DFT results

S9Sb2Si3 (P6_3/m, No. 176), (0001)-plane biaxial strain: -2% / rev-vdW-DF2 / volume: 25.0 Å³ per atom
CGaTa2 MAX phase (P6_3/mmc, No. 194), (0001)-plane biaxial strain: -2% / DFT-PBEsol / volume: 13.7 Å³ per atom
Pb4S3Se2Sn (I4/mmm, No. 139) / DFT-PBEsol / volume: 26.4 Å³ per atom
CsHMoO9P2 (P2_1/c, No. 14) / DFT-PBEsol / volume: 15.7 Å³ per atom [measured: volume = 15.16 Å³/atom (diffraction)]
PdPtSi2 (Pmc21) / SevenNet-l3i5 (machine-learned potential) / volume: 15.3 Å³ per atom
HgPb4SSe4 (R3m, No. 160) / DFT-HSE06 / volume: 36.3 Å³ per atom
Fe4Ni3Pt (C2, No. 5) / PET-OMat-S (machine-learned potential) / volume: 12.0 Å³ per atom
B2 uranium antimonide / rVV10 / volume: 27.0 Å³ per atom [measured: USb (Fm-3m): volume = 29.66 Å³/atom (diffraction)]
tetragonal RuTa, P = 8 GPa / WC / volume: 15.2 Å³ per atom [measured: RuTa (P4/mmm) at ambient pressure: volume = 15.37 Å³/atom (diffraction)]
In3NiSc4 (P4/mmm, No. 123), AFM, alternating (110) planes / DFT-r2SCAN / volume: 20.7 Å³ per atom
CoPd2 (Cmcm, No. 63) / HSE03 / volume: 14.5 Å³ per atom
Ag2Bi3Cu (P3m1, No. 156) / DFT-r2SCAN / volume: 24.4 Å³ per atom
Co2NiRh (Pmm2, No. 25), (001)-plane biaxial strain: +1.5% / DFT (LDA) / volume: 11.3 Å³ per atom
Pt3TeSSe4 (P3m1) / DFT (LDA) (remark: doubtful: it relaxed to a cell whose proportions differ from the given one's by over 8%) / volume: 19.4 Å³ per atom
Zr2SnC MAX phase (P63/mmc) / DFT (LDA) / volume: 17.2 Å³ per atom
B1 cadmium telluride, (111)-plane biaxial strain: +0.75% / DFT-HSE06 / volume: 28.2 Å³ per atom [measured: unstrained CdTe (F-43m): volume = 34.01 Å³/atom (diffraction)]